With LDA, we obtain for a (0 1 0) slab of alpha-V$_2$O$_5$ (space group Pmmn) (thickness t = 5.8 Å) a calculated band gap of 1.06 eV. In experiments on bulk V2O5 (Pmmn), the band gap is 2.2 eV.

With PBEsol0, we obtain for wolframite-type ScNbO4 (space group P2/c) a calculated band gap of 5.80 eV. As measured, it has a band gap of 4.8 eV (monoclinic wolframite-type, powder, UV-vis diffuse reflectance).

With PBE0@PBE, we obtain for the (11-20) surface of ZnHgSSe (space group R3m) (8.1 Å film) a calculated band gap of 2.82 eV.

Calculations on Cs2PbSnBr6 (space group P4/mmm) with SCAN yield a calculated band gap of 1.29 eV.